Calculated properties

We ran MACE-MPA-0 (machine-learned potential) on Rb3IrH6 [Fm-3m, No. 225] (under 3 GPa pressure) and found that its V/N is 15.1 Å³/atom.

When XeF2 [I4/mmm] (-0.75% uniaxial strain along [001]) is calculated with r2SCAN+D3(BJ), the V/N is 20.8 Å³/atom.

We ran DFT (PBEsol) on ZnGa2Se4 (zinc selenogallate) [Fd-3m, No. 227] (-1.5% axial strain in the [110] direction) and found that its V/N is 21.5 Å³/atom.

When Pb7S5Se2 [R-3m, No. 166] (under 6 GPa pressure) is calculated with SevenNet-l3i5 (machine-learned potential), the V/N is 25.4 Å³/atom.

We ran rSCAN on hexagonal-diamond germanium (biaxial ε_∥ = +4.5%, (11-20) plane) and found that its V/N is 24.6 Å³/atom. In the lab, unstrained Ge (Fd-3m) shows a volume of 22.64 Å³/atom (298 K, diffraction).

When cubic potassium hexachlorostannate(IV) (biaxial ε_∥ = -1%, (001) plane) is calculated with DFT (PBEsol), the V/N is 26.8 Å³/atom. In experiments on unstrained K2SnCl6 (Fm-3m), the volume is 27.64 Å³/atom (diffraction).

We ran DFT (PBEsol) on Ag3InP2O8 [C2/m, No. 12] (biaxial ε_∥ = -1.5%, (001) plane) and found that its V/N is 12.6 Å³/atom.

We ran r2SCAN+rVV10 on TaP [I41md] (-2% uniaxial strain along [001]) and found that its V/N is 15.5 Å³/atom.

When ZrSnPtS6 [P3m1, No. 156] (biaxial ε_∥ = +0.5%, (0001) plane) is calculated with PET-MAD-S 1.6+D3(BJ) (machine-learned potential), the V/N is 21.3 Å³/atom.

We ran DFT (PBEsol) on MgMoN2 [P6_3mc, No. 186] and found that its V/N is 10.7 Å³/atom. As measured, MgMoN2 (P63/mmc) has a volume of 9.68 Å³/atom (298 K, diffraction).

When SnTiF6 [Fm-3m, No. 225] is calculated with rSCAN, the V/N is 19.2 Å³/atom.

When Cs3FeSe4 [I4/mmm, No. 139] is calculated with DFT (r2SCAN) (remark: not the ground state; doubtful: the cell isn't fully relaxed), the V/N is 40.6 Å³/atom.

We ran hybrid DFT (HSE06) on Mg2PbHg4Se7 [R3m] and found that its V/N is 29.9 Å³/atom.

We ran DFT (r2SCAN) on Ru5Ni3 [Cmmm, No. 65] and found that its V/N is 12.5 Å³/atom.

When NaScO2 [R-3m, No. 166] is calculated with DFT (r2SCAN), the V/N is 14.1 Å³/atom. In the lab, NaScO2 (R-3m) shows a volume of 11.77 Å³/atom (diffraction).

We ran DFT (r2SCAN) on Pt2Co5Cu [Cmmm, No. 65] and found that its V/N is 12.2 Å³/atom.